Simulation summary

According to GGA-PBEsol, AlCuF5 (space group Immm, #71) has a theoretical E_gap of 0.00 eV.
According to PET-MAD-S 1.6 (machine-learned potential), HLi (space group R3m, #160) (-1.5% equibiaxial strain in (0001)) has an elastic strain energy of 1.379 meV atom⁻¹ and a mean biaxial stress (tension positive) of -1.881 GPa.
At the mBEEF level, Mo3CuAl2 (space group Amm2) shows a theoretical E_gap of 0.00 eV.
According to r²SCAN, spinel N4Si3 (+0.8% uniaxial deformation along [001]) has a theoretical E_gap of 3.96 eV. In the lab, unstrained N4Si3 (Fd-3m) shows a band gap of 4.85 eV (powder, soft X-ray emission and absorption).
According to AM05, SrReGe (space group P4/nmm) has a DOS near EF (about ±0.2 eV) of 1.083 states/eV per atom.
According to PBEsol+SOC, AlCo3 (space group Fm-3m, #225) has a net spin moment of 1.00 μB per atom.
At the HSE06 level, AlAsGa3Sb3 (space group Pmm2, #25) shows a theoretical direct band gap of 0.943 eV.
According to EAM (force field), Mo6Ta2Ti (space group P-31m, #162) has a bulk modulus of 223 GPa.